According to DFT (r2SCAN), cubic Fe₄CN₃ (P-43m) has an enthalpy of formation of 0.13 eV/atom.

At the r2SCAN+U+rVV10 level, rhombohedral CuF₃ (copper(III) fluoride) (R-3c) shows a magnetization M of 0.00 μ_B/atom.

According to r2SCAN+rVV10, orthorhombic Ca₅P₃(201) (Pnma) (remark: perhaps lowered by a distortion) has a surface formation energy of 0.93 J/m^2.

At the r2SCAN+rVV10 level, the (111) surface of CsVN2 (Fd-3m) shows an ionization potential (IP) of 2.67 eV.

According to DFT (r2SCAN), orthorhombic Hf₂Se₃(013) (Fddd) has a surface formation energy of 0.54 J/m^2.

According to hybrid DFT (HSE06), tetragonal Zn₂Ge₅N₄H₈S₁₀ (I-4) has a calculated direct gap Eg^dir of 4.03 eV, a density ρ of 1.60 g/cc and a ΔE vs. competing phases of 55 meV/atom.

At the hybrid DFT (HSE06) level, tetragonal ZrHf₂O₆ (P4₂/mnm) shows an enthalpy of formation of -3.59 eV/atom.

As measured, SrPbO3 (Pnma) has a band gap of 1.76 eV (optical). At the hybrid DFT (HSE06) level, orthorhombic strontium plumbate (Pnma) shows a calculated energy gap of 1.38 eV.

At the DFT (r2SCAN) level, rhombohedral AuZrMg₂ (R-3) shows a mean atomic volume of 20.6 Å^3/atom.

According to r2SCAN+U, tetragonal V₂MnK₂O₇(001) (P-42₁m) has a surface formation energy of 0.35 J/m^2.

As measured, LiI (Fm-3m) has a density of 4.06 g/cm³ (298 K) and a cohesive energy of 130 kcal/mol, or 2.82 eV per atom (heat of vaporization). According to r2SCAN+rVV10, zinc-blende lithium iodide has a density ρ of 3.47 g/cc, a ΔE vs. competing phases of -936 meV/atom and a crystal binding energy relative to isolated atoms of 2.90 eV/atom.

At the DFT (r2SCAN) level, monoclinic VNbAs₂ (P2₁/m) shows a modulus of rigidity (G) of 82 GPa and a tensile modulus of 201 GPa.

At the hybrid DFT (HSE06) level, LiPN2 (I-42d) shows a calculated direct gap Eg^dir of 6.04 eV.

According to hybrid DFT (HSE06), monoclinic PdGeS₃ (C2/m) has a calculated direct gap Eg^dir of 2.42 eV.

According to r2SCAN+rVV10, MgBe4Se5 (Cc) has an enthalpy of formation of -1.00 eV/atom.

At the DFT (r2SCAN) level, tetragonal AgGaO₂ (silver gallium oxide) (I-42d) shows a modulus of rigidity (G) of 15 GPa and a tensile modulus of 43 GPa.

At the DFT (r2SCAN) level, hexagonal Ni₃Co₄B₃ (P6₃mc) shows a mean atomic volume of 9.0 Å^3/atom.

According to r2SCAN+rVV10, monoclinic Pb₃TlO₃F (Pm) has a mean atomic volume of 19.7 Å^3/atom.

At the hybrid DFT (HSE06) level, trigonal ReHgCl₆ (P-31c) shows a calculated energy gap of 2.54 eV.

According to r2SCAN, at 300 K with vibrations, orthorhombic ZrAl₂O₅ (Pmmn) has a mean atomic volume at room temperature (r²SCAN, lattice vibrations included) of 10.79 Å^3/atom.

According to DFT (r2SCAN), antiperovskite SnCa₃O (Pm-3m) has a density ρ of 3.79 g/cc, a ΔE vs. competing phases of -60 meV/atom and a crystal binding energy relative to isolated atoms of 4.28 eV/atom.

At the r2SCAN+rVV10 level, monoclinic Cu₂CTe₃ (C2/m) shows an enthalpy of formation of -0.02 eV/atom.

According to DFT (r2SCAN), triclinic BiCu₈ (P-1) has a mean atomic volume of 14.2 Å^3/atom.

According to DFT-PBEsol, tetragonal FeV(111) (I4/mcm) has a surface formation energy of 2.68 J/m^2.

At the DFT (r2SCAN) level, cubic V₃ZnO₄(100) (Pm-3m) shows a surface formation energy of 1.21 J/m^2.

At the DFT (r2SCAN) level, monoclinic Cu₂YO₄ (C2/c) shows a bulk modulus K of 175 GPa.

At the DFT (r2SCAN) level, hexagonal Fe₃Ge₂ (P-6m2) shows an energy lowering from the most stable collinear to a spiral spin structure of 0.0 meV per magnetic atom, a portion of the energy cost of twisting the magnetic order offset by frustrated couplings of 35 %, a canting angle from collinear alignment of the spin spiral's closest spins that rotate relative to each other of 0.00 ° and a turn angle per unit length of the magnetic spiral of 0 ° per nm.

At the DFT (r2SCAN) level, the (011) surface of CaC2 (P2) shows a surface formation energy of 0.73 J/m^2.

At the r2SCAN+U level, Y2Cu3O6 (P6/mmm) shows a mean atomic volume of 16.6 Å^3/atom.

At the DFT (r2SCAN) level, hexagonal Rh₂ZnO₅ (P6₃/mmc) shows an enthalpy of formation of -0.89 eV/atom.

According to DFT (r2SCAN), orthorhombic In₃YN₄ (Pbam) has an enthalpy of formation of -0.33 eV/atom.

According to DFT (r2SCAN), orthorhombic NbCo₂SrN₃ (Cmc2₁) has a mean atomic volume of 15.2 Å^3/atom.